AsTeBr (space group P6₃mc, no. 186) by HSE06+D3(BJ) → theoretical minimum direct energy gap 1.426 eV
RbAuS2 (space group P4/mbm) by HSEsol → theoretical minimum direct energy gap 2.544 eV
Rb₂K₂SeS (space group Pmn2₁, no. 31), +0.5% (010) biaxial strain by CAM-B3LYP → theoretical minimum direct energy gap 5.691 eV
In₂SSe₂ (space group Imm2, no. 44) by HSE → theoretical minimum direct energy gap 1.809 eV
MgB₂GeO₆ (space group R3̄, no. 148) by HISS+SOC → theoretical minimum direct energy gap 7.924 eV
Bi₂Sb₂SSeTe₄ (space group Cm, no. 8), under uniaxial strain of +2% in the [001] direction, other dimensions fixed by optB86b-vdW → theoretical minimum direct energy gap 0.409 eV
MgHgS₂ (magnesium mercury sulfide) (space group C2/m, no. 12), using the MgHgSe₂ cell parameters by B3LYP → theoretical minimum direct energy gap 3.119 eV
AgSc₂AsSe₂ (space group I4̄m2, no. 119), ε_[100] = +3%, uniaxial by optB86b-vdW → theoretical minimum direct energy gap 1.408 eV
WO₂Cl₂ (space group Cmcm, no. 63) by HSEsol → theoretical minimum direct energy gap 3.495 eV [experiment: WO2Cl2 (Cc): band gap 2.8 eV (UV-vis diffuse reflectance)]
In2GaF5 (space group I4mm) by QSGW → theoretical minimum direct energy gap 5.735 eV
Pb₃In₂O₅Se (space group P4/mmm, no. 123) by revTPSS → theoretical minimum direct energy gap 0.831 eV
K3RbBeSb2 (space group R3m) by mTASK → theoretical minimum direct energy gap 3.488 eV
intermetallic RbSrBi (space group P4/nmm, no. 129) by DD-RSH-CAM → theoretical minimum direct energy gap 1.407 eV
2H-CuAlO₂ by TASK → theoretical minimum direct energy gap 3.313 eV
clausthalite (PbSe), ε_[111] = -2.4%, uniaxial by B3LYP → theoretical minimum direct energy gap 1.413 eV, energy relative to the unstrained structure 2.967 meV/atom, tension-positive uniaxial stress -1.182 GPa [experiment: unstrained PbSe (rocksalt, Fm-3m): smallest direct gap 0.29 eV (300 K, direct)]
AgAuCuNbTe₄ (space group P222, no. 16) by HSE → theoretical minimum direct energy gap 1.870 eV, reciprocal of the direction-averaged inverse hole effective mass 0.447 m0